Compound, Space group, System, Theory, Volume [Å³/atom], measured
hexagonal trisodium phosphide, P6₃/mmc, -, PBEsol, 23.1, "volume 23.32 Å³/atom (165 K, diffraction)"
HfTi₂IrSi₄, Pm, +2.4% biaxial strain in the (001) plane, r2SCAN, 15.3, -
cubic strontium molybdenum trioxide, -, -, SevenNet-0 (machine-learned potential), 13.6, -
CuBiOTe, P4/nmm, -3% uniaxial strain along [001], PET-OMAD-S (machine-learned potential), 18.8, -
FeCo₂Ni, P4/mmm, -, EAM (force field), 11.2, -
Ga7AlN8, Cm, -1.5% uniaxial strain along [010], PBE, 11.5, -
Sc2AuZnGe2, Pmm2, -, MACE-MPA-0 (machine-learned potential), 18.4, -
HfNbNO₃, P2₁, -1.5% biaxial strain in the (001) plane, r2SCAN, 10.9, -
rock salt germanium(II) sulfide, -, -, PBEsol, 18.9, GeS (Pnma): volume 20.48 Å³/atom (diffraction)
LiGaGe, P6₃mc, -, rSCAN, 17.2, volume 17.07 Å³/atom (diffraction)
CeYIr₆B₄, P6/mmm, -, MACE-MPA-0 (machine-learned potential), 13.6, -
Hf₃NbO₈, P-4m2, -, MACE-MPA-0 (machine-learned potential), 11.2, -